Simulation summary

Calculations on marcasite-type OsP2 [Pnnm] (on the r2SCAN structure) with PBE0 yield a calculated minimum direct band gap of 2.48 eV.
Calculations on baddeleyite-type HfO2 (geometry optimized with r2SCAN) with r2SCAN0 yield a calculated minimum direct band gap of 6.88 eV. Measurements on it find a smallest direct gap of 5.61 eV (monoclinic, powder, 300 K, diffuse reflectance).
With an optimally tuned hybrid with spin-orbit coupling, we obtain for α-Bi2O3 [P21/c] (on the r2SCAN structure) a calculated minimum direct band gap of 3.43 eV. In the lab, Bi2O3 (β, tetragonal, P-421c) shows a band gap of 2.58 eV.
With revTPSS, we obtain for Ca2CuO3 [Immm, #71] a calculated minimum direct band gap of 0.64 eV.
With QSGW with the vertex, we obtain for antifluorite K2Se (geometry from r2SCAN plus rVV10 nonlocal correlation) a calculated minimum direct band gap of 4.47 eV.
Calculations on vacancy-ordered double perovskite Cs2TeBr6 with HSE yield a calculated minimum direct band gap of 3.05 eV.
With r2SCAN+D3, we obtain for Cr2O3 [R-3c, #167] a calculated minimum direct band gap of 2.64 eV. Experiment gives Cr2O3 (corundum, R-3c) a smallest direct gap of 3.2 eV (film, 300 K, UV-Vis-IR absorption).
With HSE, we obtain for KYbSiS4 [P2_1, #4] a calculated minimum direct band gap of 2.14 eV.